First-principles data

PBEsol predicts that CaMn2S3 (space group P-3m1) has a volume of 18.2 Å³/atom.
PBEsol gives ruthenium palladium nickel silicide (Ru$_4$PdNi$_3$Si$_4$) (space group Pm) (+1% uniaxial strain along [010], other dimensions held) a density of states within about 0.4 eV of the Fermi level of 0.726 states/eV per atom, an energy relative to the unstrained cell of 1.378 meV/atom and a uniaxial stress, positive in tension of 3.812 GPa.
PBEsol gives Ni$_3$Fe intermetallic (space group P$\bar{6}$m2) a density of states within about 0.2 eV of the Fermi level of 1.209 states/eV per atom, a mean Fermi velocity of 2.484 10⁵ m/s, a spin polarisation near the Fermi level of -70.49 % and a largest spin moment on one atom of 2.507 μB. In experiments on Ni3Fe (Pm-3m), the ordered moment is 2.75 μB (for Fe, neutron diffraction).
PBE gives tungsten sulfide (WS$_3$) (space group Pm$\bar{3}$m) a density of states within about 0.2 eV of the Fermi level of 0.667 states/eV per atom, a mean Fermi velocity of 5.029 10⁵ m/s, a shear modulus (Hill average) of 40.34 GPa, a Young's modulus (Hill average) of 106.1 GPa, an elastic constant C11 of 220.3 GPa and an elastic constant C12 of 33.05 GPa.
PBE+D3(BJ) predicts that demicheleite-(Cl) (BiSCl) (space group Pnma) has a calculated band gap of 1.76 eV. In experiments on BiSCl (Pnma), the band gap is 1.9 eV (powder).
MACE-MPA-0 (machine-learned potential) gives Ca2RuSnO6 (space group P4/mmm) (remark: without LO-TO splitting) a top optical phonon of 788 cm-1.
SevenNet-0 (machine-learned potential) predicts that CuSbF$_4$ (space group Cmmm) (at 8 GPa) (remark: doubtful: it relaxed to a cell whose proportions differ from the given one's by over 8%) has a volume of 13.8 Å³/atom.
PET-OMAD-S (machine-learned potential) gives GaBP2 (space group R3m) (+2% biaxial strain in the (0001) plane, other dimensions held) an energy relative to the unstrained cell of 9.520 meV/atom and a mean in-plane stress, positive in tension of 4.665 GPa.
LDA gives Al4NAsSb2 (space group R3m) a density of states within about 0.2 eV of the Fermi level of 0.202 states/eV per atom.
PBE gives PtAu intermetallic (space group P$\bar{6}$m2) a mean Fermi velocity of 7.122 10⁵ m/s.
PBEsol predicts that rock-salt ZrN (+1.5% biaxial strain in the (001) plane) has a density of 7.220 g/cm³, a mean distance to the nearest neighbour of 2.265 Å, a shortest distance from Zr to its first shell of neighbours of 2.265 Å, a longest distance from Zr to its first shell of neighbours of 2.311 Å and a strain normal to the (001) plane of -0.528 %. Experiment gives unstrained ZrN (NaCl type, Fm-3m) a density of 7.349 g/cm³ (X-ray density).
PET-OMat-S (machine-learned potential) predicts that B$_3$N$_2$P (space group Imm2) has a volume of 7.7 Å³/atom.